DFT results

With GGA-PBE, we obtain for Na1 O4 Rh3 (Pm-3n, no. 223) a largest atomic moment of 0.33 μB, a magnetisation of 0.22 T, a size of the spin polarisation at Fermi level of 41 % and a lead of parallel spins over the best other order of 4 meV per magnetic atom. With r²SCAN, we obtain for U3Si2C2 (I4/mmm) (remark: the magnetic order is undecided) a largest atomic moment of 2.17 μB and a size of the spin polarisation at Fermi level of 78 %. With r2SCAN+rVV10, we obtain for RbUF6 (Cmme) a largest atomic moment of 0.86 μB, a magnetisation of 0.00 T and a lead of parallel spins over the best other order of -3 meV per magnetic atom. With r²SCAN, we obtain for Li2 Mn1 O2 (Immm, no. 71) a largest atomic moment of 2.58 μB, a magnetisation of 0.00 T and a lead of parallel spins over the best other order of -64.7 meV per magnetic atom. With r²SCAN, we obtain for MnSb2 (I4/mcm) a largest atomic moment of 3.87 μB, a magnetisation of 0.00 T, a size of the spin polarisation at Fermi level of 0.0 % and a lead of parallel spins over the best other order of -64.7 meV per magnetic atom. In experiments on MnSb2 (Pnnm), the ordered moment is 2.7 μB (for Mn, 4 K, powder neutron diffraction). Calculations on B1 K2 N2 (I4/mmm, no. 139) with r²SCAN yield a largest atomic moment of 0.24 μB, a magnetisation of 0.00 T and a lead of parallel spins over the best other order of -19 meV per magnetic atom. With r²SCAN, we obtain for Mn3Ga (Pm-3m) a largest atomic moment of 3.63 μB, a magnetisation of 0.00 T, a size of the spin polarisation at Fermi level of 0.0 % and a lead of parallel spins over the best other order of -68.8 meV per magnetic atom. In the lab, Mn3Ga (D0_22, I4/mmm) shows a saturation magnetisation of 0.23 T (298 K). In the lab, Mn3Ga (I4/mmm) shows an ordered moment of 3 μB (powder, for Mn, neutron diffraction). Calculations on Fe1 Ge1 Ta1 (P4/nmm, no. 129) with r²SCAN yield a largest atomic moment of 2.73 μB, a magnetisation of 0.00 T, a size of the spin polarisation at Fermi level of 0.0 % and a lead of parallel spins over the best other order of -19.9 meV per magnetic atom. Calculations on Cd1 F6 Fe1 Li1 (P-31c, no. 163) with r2SCAN+U yield a largest atomic moment of 4.09 μB, a magnetisation of 0.00 T and a lead of parallel spins over the best other order of -1 meV per magnetic atom. With r²SCAN, we obtain for In1 Ni2 O6 Sb1 (R3, no. 146) a largest atomic moment of 1.62 μB, a magnetisation of 0.00 T and a lead of parallel spins over the best other order of -35 meV per magnetic atom. As measured, it has an ordered moment of 1.89 μB (trigonal corundum-related Ni3TeO6 type, for Ni, 1.7 K, neutron powder diffraction). Calculations on Eu1 Pd1 Sb1 (Pnma, no. 62) with GGA-PBE yield a largest atomic moment of 6.71 μB, a magnetisation of 0.00 T, a size of the spin polarisation at Fermi level of 0.0 % and a lead of parallel spins over the best other order of -10 meV per magnetic atom. Calculations on As2 Eu1 Ru2 (I4/mmm, no. 139) with r²SCAN yield a largest atomic moment of 6.82 μB, a magnetisation of 0.86 T, a size of the spin polarisation at Fermi level of 32 % and a lead of parallel spins over the best other order of 8 meV per magnetic atom. In the lab, it shows a saturation moment per atom of 1.352 μB (polycrystal, 2 K, SQUID magnetometry in 10 kOe). With r²SCAN, we obtain for Cr3AlB2 (Pmmm) a largest atomic moment of 1.97 μB, a magnetisation of 0.24 T and a size of the spin polarisation at Fermi level of 27 %. Calculations on Ba2 O6 Re1 Sc1 (Fm-3m, no. 225) with GGA-PBE yield a largest atomic moment of 0.70 μB, a magnetisation of 0.00 T, a size of the spin polarisation at Fermi level of 0.0 % and a lead of parallel spins over the best other order of -60 meV per magnetic atom. When Ba2 O6 Re1 Sc1 (Fm-3m) is measured, the ordered moment is 0.52 μB (powder, for Re, 6 K, elastic neutron scattering). Calculations on Cr1 Fe1 O3 (R-3, no. 148) with r2SCAN+rVV10 yield a largest atomic moment of 3.76 μB, a magnetisation of 0.48 T and a lead of parallel spins over the best other order of -216 meV per magnetic atom. Calculations on As1 Eu1 Te1 (Pnma, no. 62) with GGA-PBE yield a largest atomic moment of 6.56 μB, a magnetisation of 0.90 T, a size of the spin polarisation at Fermi level of 80 % and a lead of parallel spins over the best other order of 5 meV per magnetic atom. With r²SCAN, we obtain for Ir1 Sb1 Yb1 (Pnma, no. 62) a largest atomic moment of 0.28 μB, a magnetisation of 0.05 T, a size of the spin polarisation at Fermi level of 64 % and a lead of parallel spins over the best other order of 0.0 meV per magnetic atom. Calculations on Na5 O6 Os1 (C2/m, no. 12) with r2SCAN+rVV10 yield a largest atomic moment of 0.41 μB, a magnetisation of 0.00 T and a lead of parallel spins over the best other order of -5 meV per magnetic atom. With r2SCAN+U, we obtain for ordered K0.5Na0.5VCl3 (P312, no. 149) (remark: the magnetic order is undecided) a largest atomic moment of 2.55 μB, a magnetisation of 0.28 T and a lead of parallel spins over the best other order of -0.1 meV per magnetic atom. Calculations on Cs3Fe3O4F4 (P-4) with r2SCAN+rVV10 (remark: the magnetic order is undecided) yield a largest atomic moment of 3.54 μB, a magnetisation of 0.20 T and a lead of parallel spins over the best other order of -391 meV per magnetic atom. Calculations on Al1 Cr2 F12 K4 (P4_2/mmc, no. 131) with r2SCAN+U (remark: the magnetic order is undecided) yield a largest atomic moment of 2.92 μB, a magnetisation of 0.31 T, a size of the spin polarisation at Fermi level of 100 % and a lead of parallel spins over the best other order of 0.0 meV per magnetic atom. With r²SCAN, we obtain for Cr1 Li1 Mn1 Se2 (P-4m2, no. 115) a largest atomic moment of 4.03 μB and a magnetisation of 0.00 T. Calculations on Cl4 Li2 Ni1 (Cmmm, no. 65) with r2SCAN+U yield a largest atomic moment of 1.68 μB, a magnetisation of 0.00 T and a lead of parallel spins over the best other order of -2 meV per magnetic atom. With r2SCAN+U, we obtain for Bi1 Fe2 Na1 O5 (P4/mmm, no. 123) a largest atomic moment of 3.71 μB, a magnetisation of 0.00 T and a lead of parallel spins over the best other order of -303 meV per magnetic atom.